First-principles data

| Compound | Symmetry | Case | Theory | Remark | Result | experiment |
|---|---|---|---|---|---|---|
| Si: silicon with 1 As added and 3 Si removed, in charge state −2, structure b84e03 | - | - | PBEsol | - | energy relative to the initial configuration -0.51 eV | - |
| HfOS (hafnium oxysulfide) | P213 | start: r²SCAN | G₀W₀@r²SCAN | - | minimum direct G0W0 band gap (r2SCAN starting point) 5.08 eV; energy of the minimum direct gap above Eg in r²SCAN-based G₀W₀ 0.76 eV | - |
| rock salt yttrium monotelluride | Fm-3m | compare: structure | DFT-PBE | - | DFT-PBE atomic volume 29.33 Å³/atom; formation energy (DFT-PBE) -1.321 eV per atom | volume 28.57 Å³/atom (diffraction) |
| TaTi2AgS6 | R-3 | - | DFT-r2SCAN | - | ρ 4.86 g/cc; energy relative to competing phases 26 meV atom⁻¹; cohesive energy 5.03 eV per atom; density of states at the Fermi level 0.48 per eV per atom | - |
| PbPd2Y5 | I4/mcm | - | DFT-r2SCAN | - | ρ 6.85 g/cc; energy relative to competing phases 19 meV atom⁻¹; cohesive energy 4.65 eV per atom; density of states at the Fermi level 0.93 per eV per atom | - |
| GaSb doped to 10^19.51 cm⁻³ with zinc, grown at 400 °C in 10^−1 bar of hydrogen with the anion chemical potential a fraction 0.73 of the way from the anion-poor to the anion-rich limit, and subsequently annealed at 400 °C | - | - | r²SCAN | an upper limit | compensating charge density (log10 of the value in cm⁻³) 12 | - |
| Ir5Ru3P4 | P-43m | - | DFT-r2SCAN | - | V/N 14.1 Å³/atom | - |
| CoNiBe2 | Fm-3m | (110) surface | RPBE | - | Cl adsorption energy (RPBE) -1.25 eV; OH adsorption energy (RPBE) -0.85 eV; relative adsorption energy Ead(Cl) − Ead(OH) at the RPBE level -0.40 eV | - |
| Al2Cs2Sb2O7 | P-3m1 | - | DFT-HSE06 | - | calculated band-gap energy 4.72 eV | - |
| GaIn3As3Sb at +1% strain | - | - | DFT-PBEsol | - | ΔEf relative to the binaries 36.0 meV atom⁻¹ | - |
| WSe2, doped with 10^20.7 cm⁻³ Nb, grown at 650 °C with anion share 0.3 | - | - | r²SCAN | - | log10 p (cm^-3) 20.70; acceptor ionization energy EA 0.0823 eV; solute supersaturation Δμ -0.0148 eV | - |
| Th3RbAs4 | R-3m | (0001) surface plane | DFT-PBE | - | E_vac − EF 1.12 eV | - |
| Zn4Au4PdMg | R-3m | - | DFT-r2SCAN | - | V/N 15.6 Å³/atom | - |
| GaInS3 | Cmc21 | (010) surface plane | r²SCAN+rVV10 | - | ionization potential (semilocal DFT) 6.96 eV; electron affinity at the semilocal level 4.71 eV | - |
| ZrSiTe | I4/mmm | - | DFT-r2SCAN | - | ρ 5.30 g/cc; energy relative to competing phases 15 meV atom⁻¹; cohesive energy 5.09 eV per atom; density of states at the Fermi level 0.25 per eV per atom | ZrSiTe (tetragonal, P4/nmm): density 6.309 g/cm³ (X-ray density from lattice parameters) |
| Al3OsU2 | P63/mmc | - | DFT-r2SCAN | - | formation energy from the elements -0.40 eV per atom | - |